Computed values

formula; symmetry; case; method; remark; result; experiment
hexagonal Pd8In3Sn; P-6m2, no. 187; -; PBE; -; volume 17.2 Å³/atom; -
2H-tungsten diselenide; -; -; rev-vdW-DF2; -; lowest zone-center optical phonon frequency (negative if imaginary) 21.88 cm⁻¹; -
Pt2NiCuAl5; P3m1; -0.75% uniaxial strain along [0001]; PBEsol; -; "lattice parameter along the a axis 4.062 Å; lattice constant c 10.18 Å; D_calc 7.391 g cm⁻³; average nearest-neighbor distance 2.459 Å; distance from nickel to the closest atom in its first coordination shell 2.383 Å; maximum distance from Ni to its first-shell neighbors 2.925 Å"; -
tetragonal ordered Ge0.25Sn0.75O; P4mm, no. 99; lattice fixed to that of CdSn3O4; LDA; -; hole conductivity effective mass (directional harmonic mean) 1.442 m_0; -
hexagonal ordered W0.5Mo0.5N; P6_3/mmc, no. 194; biaxially strained by -1.5% in the (0001) plane; PET-OMat-S (machine-learned potential); without LO-TO splitting; highest Γ-point phonon frequency 601 cm⁻¹; -
orthorhombic MnNiF4; Cmmm, no. 65; biaxially strained by +2.25% in the (100) plane; HSE06; -; net magnetic moment μ 0.50 Bohr magnetons per atom; -
InBNP; P3m1; -; PBEsol; -; volume 13.7 Å³/atom; -
hexagonal Co2Ni2SiGe; P-6m2, no. 187; 2 GPa; PBE; -; "lattice parameter along the a axis 3.951 Å; lattice constant c 4.972 Å; D_calc 8.302 g cm⁻³; average nearest-neighbor distance 2.335 Å; distance from cobalt to the closest atom in its first coordination shell 2.281 Å; maximum distance from Co to its first-shell neighbors 2.608 Å"; -
tetragonal ordered Hf0.75Zr0.25O2; P-4m2, no. 115; -; PET-OMat-S+D3(BJ) (machine-learned potential); -; volume 11.1 Å³/atom; -
tetragonal ordered Mg0.5Hg0.5Se; P-4m2, no. 115; -; LDA; -; incompressibility 53 GPa; -
rhombohedral K4CdAsP; R3m, no. 160; -; HSE06@PBE; -; theoretical band gap 1.31 eV; -
antiperovskite Mn3PdN; Pm-3m, no. 221; -; LDA; not the ground state; "DOS within ~0.2 eV of EF 1.397 states/eV per atom; degree of spin polarisation around EF 24.46 %; largest local magnetic moment (spin contribution) 2.078 μB"; -
rhombohedral LiCo6Pb4; R-3m, no. 166; -; PBE; -; volume 16.8 Å³/atom; -
antifluorite lithium oxide; -; biaxially strained by +3.6% in the (110) plane; PBEsol; without LO-TO splitting; highest Γ-point phonon frequency 532 cm⁻¹; unstrained Li2O (antifluorite, Fm-3m): highest zone-centre phonon = 520 cm⁻¹ (powder, Raman spectroscopy)
monoclinic Ga2Al2SbAs3; Cm, no. 8; -; PBE; -; "lattice parameter along the a axis 13.74 Å; lattice parameter b 4.143 Å; lattice constant c 7.173 Å; D_calc 4.461 g cm⁻³; average nearest-neighbor distance 2.507 Å; β (conventional cell) 100.0 degrees"; -
tetragonal AuReO4; I4_1/a, no. 88; -; PBE; -; volume 15.6 Å³/atom; -